Computed values

- GeSe (space group P4/nmm), using the GeS cell parameters: DFT-LDA highest Gamma-point phonon wavenumber of the calculated cell 171.0 cm⁻¹
- BaCu2HfS4 (barium copper hafnium sulfide) (space group I222), +1.2% strain applied along the [100] axis: hybrid DFT (HSE06) calculated Eg^dir 2.508 eV
- intermetallic NiAg2In (space group I4/mmm), using the AuAg2In cell parameters: optB86b-vdW total magnetic moment per atom 0.00 μ_B/atom
- Rb2SiP2 (space group Ibam): DFT-LDA direction-averaged hole mass mh (harmonic mean) 0.806 m₀
- SnHf2S2Se4 (space group P3m1), -2% strain applied along the [11-20] axis: r2SCAN+D3(BJ) E(ε) − E(0) 3.914 meV per atom, σ_uniaxial (tensile > 0) -2.597 GPa
- Si2C3 (space group I-4m2), under 5 GPa: DFT (r2SCAN) (remark: without LO-TO splitting) ω_max(Γ) 1049 cm⁻¹
- intermetallic HfTaNbIr (space group F-43m): DFT (r2SCAN) density of states within about 0.2 eV of the Fermi energy 0.826 states/eV per atom, Fermi velocity averaged over the Fermi surface 3.447 10⁵ m/s, orientationally averaged unscreened plasma frequency 4.806 eV, directionally averaged resistivity–mean free path product 10.26 10⁻¹⁶ Ω m²
- intermetallic CuIn2 (space group R-3m): PET-MAD-S 1.6 (machine-learned potential) heat of formation 0.12 eV/atom
- intermetallic SrPt2Al (space group R-3m): PET-MAD-S 1.6 (machine-learned potential) V/N 22.2 Å³/atom
- PdNiGeSi (space group Pmn21): HSE03+SOC (remark: doubtful) density of states within about 0.2 eV of the Fermi energy 0.255 states/eV per atom
- ZrWSi (zirconium tungsten silicide) (space group Ima2): DFT (r2SCAN) λ 0.281, electronic mean free path at T = 300 K 5.769 nm
- InSbO3 (space group R3m): hybrid DFT (HSE06) calculated Eg^dir 4.943 eV
- ordered In0.25Ga0.5Al0.25Sb (space group Amm2), -3% (100) biaxial strain: MACE-MPA-0 (machine-learned potential) E(ε) − E(0) 17.02 meV per atom, avg. in-plane stress (+ = tension) -2.933 GPa
- Ga4PBiSb2 (space group R3m): TASK density of states within about 0.2 eV of the Fermi energy 0.037 states/eV per atom
- Cr3Si-type PtTi3: MEAM (force field) V/N 16.5 Å³/atom; vs experiment: volume = 15.91 Å³/atom (diffraction)
- ZnZr2Ti (space group P4/mmm): DFT (PBEsol) (remark: doubtful: it relaxed to a cell whose proportions differ from the given one's by over 8%) lowest ω_opt(Γ) (< 0 if imaginary) 120.6 cm⁻¹, basal-plane ρe-ph at 300 K 40.65 μΩ cm, phonon resistivity ρph parallel to c at T = 300 K 91.27 μΩ cm, λ 0.754, electronic mean free path at T = 300 K 2.406 nm
- Sc3Ir3Rh3AlGa2 (space group Imm2): hybrid DFT (HSE06) V/N 14.8 Å³/atom
- SnMoS2Se2 (space group P-6m2): DFT-LDA (remark: doubtful: it relaxed to a cell whose proportions differ from the given one's by over 8%; without LO-TO splitting) ω_max(Γ) 439 cm⁻¹
- ZrSSe (space group P3m1), at 4.5 GPa: rev-vdW-DF2 V/N 21.6 Å³/atom
- LiCuSc2Te4 (space group I-42m): DFT (PBEsol) static dielectric constant ε0 10.3
- CaZrPbO5 (calcium zirconium lead oxide) (space group P-1), +1.2% strain applied along the [100] axis: r2SCAN+rVV10 V/N 14.1 Å³/atom
- ordered LiBa0.5Ca0.5Sb (space group P-3m1): MS1 heat of formation -1.00 eV/atom
- 4H-SnS2 (space group P63mc), at 1.5 GPa: rev-vdW-DF2 calculated Eg 0.78 eV; vs experiment: SnS2 (4-layer polytype, P63mc) at ambient pressure: band gap = 2.22 eV (optical absorption)
- intermetallic HfTiNiW3 (space group R3m): DFT-LDA (remark: doubtful: it includes the strain energy of another functional's geometry) energy relative to the composition-weighted average of HfTiNi4 and HfTiW4 in their F-43m forms 110.5 meV per atom
- Cs2CaMnBr6 (cesium calcium manganese bromide) (space group P-3m1): r2SCAN+rVV10 heat of formation -2.12 eV/atom
- intermetallic FeNiZn2 (space group P4/mmm): hybrid DFT (HSE06) calculated Eg 0.00 eV
- MoV2C2 (space group R-3m), on the lattice of ZrV2C2: hybrid DFT (HSE06) density of states within about 0.2 eV of the Fermi energy 0.605 states/eV per atom
- BaThRbCsS4 (space group P2/m): r2SCAN+SOC V/N 33.2 Å³/atom
- Fr3LuF6 (francium lutetium fluoride) (space group I4/m): DFT (PBEsol) (remark: without LO-TO splitting) ω_max(Γ) 468 cm⁻¹
- CdSb2 (cadmium antimonide) (space group I4_122), +1.5% (110) biaxial strain: DFT (r2SCAN) perpendicular strain ε⊥ along the (110) normal -0.797 %
- LaSc2Al3 (space group P4/mmm): DFT (PBEsol) ρλ perpendicular to the c-axis 15.46 10⁻¹⁶ Ω m², product of resistivity and electron mean free path along the c direction 38.55 10⁻¹⁶ Ω m², Hill-averaged Poisson ratio 0.264
- Al7As3Sb4 (space group R3m): hybrid DFT (HSE06) calculated Eg 1.15 eV